Calculated properties

We ran r2SCAN+U on Al2TiVO6 (space group P1) and found that its ΔEf is -3.1 eV/atom. When Li7RuO6 (space group R3) is calculated with r²SCAN, the ΔEf is -1.9 eV/atom. When LaAc3Te6 (space group R-3c) is calculated with r2SCAN+rVV10, the ΔEf is -1.9 eV/atom. We ran r2SCAN+rVV10 on Ca2BeP2 (space group Ibam) and found that its ΔEf is -1.2 eV/atom. When LaZn2As2 (space group P-3m1) is calculated with r²SCAN, the ΔEf is -0.8 eV/atom. When Rb4I3Br (space group Pm-3m) is calculated with r2SCAN+rVV10, the ΔEf is -1.8 eV/atom. We ran r2SCAN+rVV10 on NaCu2VSe4 (space group P1) and found that its ΔEf is -0.7 eV/atom. When SmRhBi (space group Pnma) is calculated with PBE, the ΔEf is -0.7 eV/atom. When Cr2VO6 (space group Cmcm) is calculated with r2SCAN+U, the ΔEf is -2.2 eV/atom. We ran r2SCAN+U+rVV10 on K2NiMnCl6 (space group P4/mbm) and found that its ΔEf is -1.7 eV/atom. We ran r2SCAN+rVV10 on potassium hexaiodotellurate(IV) (space group Fm-3m) and found that its ΔEf is -0.8 eV/atom. When CsKCdO2 (space group Pnma) is calculated with r²SCAN, the ΔEf is -1.2 eV/atom. We ran r2SCANh on thallium indium sulfide (space group I-42d) and found that its ΔEf is -0.7 eV/atom. When Na3LaSb2 (space group Amm2) is calculated with r2SCAN+rVV10, the ΔEf is -0.8 eV/atom. When barium carbonate (space group R3m) is calculated with r2SCAN0, the ΔEf is -2.5 eV/atom. As measured, BaCO3 (witherite, Pnma) has a formation enthalpy of -291.3 kcal/mol, or -2.526 eV/atom (single crystal, 298 K). When TaBS (space group P-3m1) is calculated with r2SCAN+rVV10, the ΔEf is -1.0 eV/atom. We ran r²SCAN on NaPrMn2O6 (space group I4/mmm) and found that its ΔEf is -2.4 eV/atom. When YBiF6 (space group P-6) is calculated with r²SCAN, the ΔEf is -3.5 eV/atom. When Pb2GaSbO6 (space group Fm-3m) is calculated with r²SCAN, the ΔEf is -1.5 eV/atom. When germanium disulphide (space group Fdd2) is calculated with HSEsol, the ΔEf is -0.4 eV/atom. In experiments on GeS2 (P21/c), the formation enthalpy is -125 kJ/mol (at 298 K, by fluorine bomb calorimetry). We ran r²SCAN on Cs3Mn4Fe2Sb6 (space group C2/m) and found that its ΔEf is -0.3 eV/atom. We ran r²SCAN on La2CuRuO6 (space group P21/c) and found that its ΔEf is -2.4 eV/atom. We ran HSE06 on RbBeP (space group P63/mmc) and found that its ΔEf is -0.4 eV/atom. When CoZrF6 (space group Pmmm) is calculated with r2SCAN+U, the ΔEf is -3.3 eV/atom.